Computed values

HSE06@PBE gives tetragonal hydrogen chloride (HCl) (I4mm) (at 1 GPa) a computed direct band gap of 6.742 eV.
PBE+D3(BJ) predicts that MgB2Br8 (P-3m1) (at 4 GPa) has a density of 4.525 g cm⁻³, a mean distance to the closest neighbouring atom of 2.055 Å, a min. Br–1NN distance of 1.937 Å, a maximum distance from Br to its first-shell neighbors of 2.040 Å and a relative change in volume ΔV/V<sub>0</sub> of -24.47 %.
DFT (LDA) gives monoclinic Ga<sub>3</sub>AlN<sub>4</sub> (Cm) an E<sub>f</sub> of -1.04 eV atom⁻¹.
HSE06@PBE predicts that tetragonal LiLuO<sub>2</sub> (I4<sub>1</sub>/amd) has a computed direct band gap of 6.446 eV.
MACE-MPA-0 (machine-learned potential) gives hexagonal Mg<sub>2</sub>Co (P6<sub>2</sub>22) an E<sub>f</sub> of 0.03 eV atom⁻¹.
Experimentally, CdS (F-43m) has a volume of 24.81 Å³/atom (diffraction). DFT (PBEsol) predicts that CdS (P63mc) has an atomic volume of 24.7 Å^3/atom.
SevenNet-0 (machine-learned potential) gives rhombohedral Pb<sub>2</sub>HfTiO<sub>6</sub> (R3m) (remark: without LO-TO splitting) an ω<sub>max</sub>(Γ) of 773 cm⁻¹.
LAK gives rhombohedral K<sub>3</sub>NaCrCl<sub>6</sub> (R-3m) (at 4 GPa) a DOS near E<sub>F</sub> (about ±0.4 eV) of 0.226 states/eV per atom, a spin polarisation in the vicinity of the Fermi level of 100 % and a maximum spin magnetic moment on a single atom of 3.750 Bohr magnetons.
GW (G0W0 from PBE) predicts that rhombohedral ScInN<sub>2</sub> (R-3m) (biaxial ε<sub>∥</sub> = -3.6%, (0001) plane) has a computed band gap of 2.68 eV.
DFT (LDA) predicts that trigonal VTiN<sub>2</sub> (P-3m1) has a net magnetic moment μ of 0.00 μB per atom.
Experiment gives HfN (Fm-3m) a volume of 11.53 Å³/atom (diffraction). optB88-vdW gives rocksalt hafnium(III) nitride (Fm-3m) an atomic volume of 11.5 Å^3/atom.
Experiment gives unstrained LiAlO2 (phase not stated) a refractive index of 1.6223 (at 589 nm, middle principal value). DFT (PBEsol) gives α-lithium metaaluminate (R-3m) (biaxial ε<sub>∥</sub> = +0.75%, (0001) plane) a minimum optical phonon frequency ω<sub>min</sub> at the Γ point (imaginary modes negative) of 250.0 cm⁻¹, a ⟨ε<sub>∞</sub>⟩ of 3.125, a n<sub>avg</sub> (long-wavelength limit, mean over directions) of 1.768 and a Δn (n<sub>e</sub> − n<sub>o</sub>) of -0.057.